A15 IrTi$_3$, (001) in-plane biaxial strain of +3.6%; HSE12s; average volume per atom: 15.6 Å^3/atom; vs experimental value: unstrained IrTi3 (Pm-3n): volume 15.71 Å³/atom (diffraction)
monoclinic PtHf$_2$Se$_3$Te$_3$ (space group No. 8); TM (remark: doubtful: it includes the strain energy of another functional's geometry); formation energy from the elements: -0.84 eV/atom
hexagonal Pd$_2$Ge (space group No. 189), (0001) in-plane biaxial strain of -3%; r2SCAN meta-GGA; electronic density of states near the Fermi level (within about 0.2 eV): 0.222 states/eV per atom; energy relative to the unstrained structure: 12.34 meV/atom; average of the two in-plane principal stresses (tension taken as positive): -4.285 GPa
rhombohedral ordered In$_{0.8}$Al$_{0.2}$P$_{0.2}$Sb$_{0.8}$ (space group No. 160); DFT (PBEsol); lowest optical phonon frequency at Γ (imaginary shown as negative): 25.99 cm-1
rhombohedral TaLaSr$_2$O$_6$ (space group No. 148); r2SCAN meta-GGA (remark: doubtful); harmonic mean of the directional hole effective masses: 3.138 m₀
tetragonal RhMnSrP$_2$ (space group No. 119); PET-OMat-S (machine-learned potential); average volume per atom: 17.9 Å^3/atom
cubic GaPdFeMn (space group No. 216); HSE06 hybrid DFT (remark: doubtful); formation energy from the elements: -0.23 eV/atom
orthorhombic Ni$_2$Ta (space group No. 65); BEEF-vdW; electronic density of states near the Fermi level (within about 0.4 eV): 1.192 states/eV per atom
cubic Ag$_5$Y (space group No. 216); r2SCAN meta-GGA; lowest optical phonon frequency at Γ (imaginary shown as negative): 40.63 cm-1
hexagonal LaTeF (space group No. 194), same cell size and shape as LaSeF; HSE06 hybrid DFT; calculated E$_g$: 1.41 eV
monoclinic Nb$_2$LuLaO$_8$ (space group No. 8), +2% biaxial strain in (001), no Poisson relaxation; HISS; calculated E$_g$: 4.96 eV
GdIr2Ga2 (space group I4/mmm), +2% uniaxial strain along [001]; MS-B86bl; magnetic moment per atom: 1.45 μB per atom
Ba3GaN3 (space group P63/m); DFT (PBEsol); average volume per atom: 22.1 Å^3/atom
monoclinic TeSe$_2$ (space group No. 5), uniaxially strained by -3% along [010]; PET-OMat-S+D3(BJ) (machine-learned potential) (remark: doubtful: it relaxed to a cell whose proportions differ from the given one's by over 8%); lowest optical phonon frequency at Γ (imaginary shown as negative): 64.01 cm-1
orthorhombic Pb$_2$Hg$_2$MgS$_5$ (space group No. 44); DFT (PBEsol) (remark: doubtful); one-third of the trace of the high-frequency dielectric tensor: 7.919; long-wavelength refractive index n$_∞$ averaged over polarisation directions: 2.814
trigonal Pd$_9$AlMn$_2$ (space group No. 164); PBEsol+DMFT; max. long-lived d moment (PM state): 4.084 μB; max. instantaneous d moment: 4.167 μB